Ta4Au [Fmmm], -2% biaxial strain in the (010) plane by hybrid DFT (HSE06) => calculated band gap 0.00 eV
Ag2CdSiS2Se2 [Fmm2] by DFT (r2SCAN) => calculated band gap 0.93 eV
CuAgIn2S4 [I-4, #82] by DFT (r2SCAN) => calculated band gap 0.47 eV
Ir2CoNi [C2/m, #12], uniaxially strained by +1.5% along [100] by hybrid DFT (HSE06) => calculated band gap 0.00 eV
ordered Ta0.5Nb0.5Mo3 [Amm2, #38] by TPSS => calculated band gap 0.00 eV
CdZn2SeTe2 [P2], +2.4% uniaxial strain along [010] by DD-PBE0 => calculated band gap 0.64 eV
ordered In0.2Ga0.8N [Imm2, #44], lattice fixed to that of InAl4N5 by DFT (LDA) => calculated band gap 1.42 eV [experiment: In0.2Ga0.8N (alloy, P63mc): band gap 2.4 eV (film, 298 K, n-type, corrected for Fermi energy using interpolated electron mass, resonant Raman scattering)]
TaTiN [P4/nmm] by DFT-PBEsol => calculated band gap 0.00 eV
WMoRu4Rh2 [Amm2] by hybrid DFT (HSE06) => calculated band gap 0.00 eV
Mg5ZnO6 [P-3m1, #164] by DFT (LDA) => calculated band gap 3.57 eV
bixbyite In2O3 [Ia-3], +2.4% biaxial strain in the (001) plane, other dimensions held by evGW0@PBEsol => calculated band gap 1.42 eV [experiment: unstrained In2O3 (bixbyite, Ia-3): band gap 2.9 eV (direct)]
InAl2NP2 [Imm2, #44], at a pressure of 4 GPa by hybrid DFT (HSE06) => calculated band gap 1.92 eV
SrCu2Ga [C2/m, #12] by hybrid DFT (HSE06) => calculated band gap 0.00 eV
LaLuO3 (lanthanum lutetium oxide) [P-6m2, #187] by PBE0 => calculated band gap 3.95 eV [experiment: LaLuO3 (Pnma): optical gap 5.6 eV (at an unstated temperature, on a single crystal)]
Rb2CsNbS4 [I-42m, #121] by hybrid DFT (HSE06) => calculated band gap 3.48 eV
Ca2LaTaO6 [R-3], at 20 GPa by OFR2 => calculated band gap 3.72 eV
Al2Tl2SSe3 [P3m1, #156], (0001) plane strained biaxially by -3% by r²SCAN+SOC => calculated band gap 0.00 eV
HgTlAs3O6 [R3, #146] by r²SCAN+rVV10 => calculated band gap 2.36 eV
HfZrSnS6 [Cm] by HSE06+D3(BJ) => calculated band gap 1.26 eV
Ge2SnTeS3 [Cm, #8] by DFT-PBEsol => calculated band gap 0.00 eV
GaAl5P6 [P-4m2, #115] by M08-SO => calculated band gap 4.05 eV
InAlPSb [Pmm2, #25], at a pressure of 1 GPa by GLLB-SC => calculated band gap 0.72 eV
Mo5Cu [P4/mmm, #123] by hybrid DFT (HSE06) => calculated band gap 0.00 eV
ferroelectric lithium tantalate [R3c, #161] by DD-PBE0 => calculated band gap 5.79 eV [experiment: band gap 4.7 eV]
Pt3Au6ZnHg2 [Cmm2, #35], (100) plane strained biaxially by +1% by HSEsol => calculated band gap 0.00 eV
Co3PtNi2 [P3m1] by HSEsol => calculated band gap 0.00 eV
KRbTl2O2 [Cm, #8], (010) plane strained biaxially by -1.6% by DFT-PBEsol => calculated band gap 1.14 eV
Nb2Pd3 [Immm, #71], uniaxially strained by +1.5% along [010] by DFT-PBEsol => calculated band gap 0.00 eV
Ba2ZrTiO6 [Fm-3m], +0.75% uniaxial strain along [111] by DFT (r2SCAN) => calculated band gap 2.78 eV [experiment: unstrained Ba2ZrTiO6 (alloy, Pm-3m): band gap 3.3 eV (diffuse reflectance)]
MgS2 [Pa-3, #205], (001) plane strained biaxially by -1% by hybrid DFT (HSE06) => calculated band gap 3.64 eV
ordered Ga0.5Al0.5N [Pmmn, #59], under +1.5% shear between [010] and [001] by hybrid DFT (HSE06) => calculated band gap 3.51 eV
NaScBi2O6 [R3] by hybrid DFT (HSE06) => calculated band gap 1.88 eV